Crystal; Space group; Functional; Computed band gap [eV]; measured
BaSrThO4; Cmc21; an optimally tuned hybrid with spin-orbit coupling; 5.22; -
Ca7Zr3Sb2O18; P21/c; HSE06; 5.64; -
Na4Mn3CdAs4; P-42m; r2SCAN; 0.71; -
yttrium trifluoride; P63/mmc; TASK; 9.40; -
Na2MnTeO6; P21/c; r2SCAN; 1.21; -
Ca2AlTaO6; R-3; HSE06; 5.82; -
FeGeSb2; I-42d; r2SCAN; 0.00; -
LiSbO2; P21/c; PBE; 2.96; -
OsIr3Be4; Cmmm; PBE; 0.00; -
Bi2Cd2Se5; P-3m1; HSE06; 0.76; -
CsAgBr2; Cmcm; r2SCAN; 2.57; -
Na2Li2B2O5; Cmcm; r2SCAN; 5.12; -
rock-salt strontium monoselenide; Fm-3m; DD-r2SCANH with spin-orbit coupling; 3.70; band gap = 3.81 eV (single crystal, optical spectra)
NaPbF3; Cmcm; an optimally tuned hybrid with spin-orbit coupling; 6.57; -
LuBiCl3F3; P-6; HSE06; 4.67; -
CsZn4Sb3; P4/mmm; r2SCAN; 0.00; -
Li2MgSnS4; P2/m; HSE06 with spin-orbit coupling; 1.46; -
thorium oxide selenide; P4/nmm; HSE06; 1.57; band gap = 1.65 eV (single crystal, single-crystal optical absorption)
Li4Fe5MoO10; P-1; r2SCAN+U; 0.89; -
Na2CaHg3Tl3; P63/mcm; r2SCAN; 0.00; -
Li2Ti2WOF14; C2; HSE06; 5.79; -
LuOCl; P4/nmm; HSE06; 6.58; -
LiScSe2; Imma; HSE06; 1.17; -
rubidium fluoroborate; I41/amd; an optimally tuned hybrid with spin-orbit coupling; 14.22; -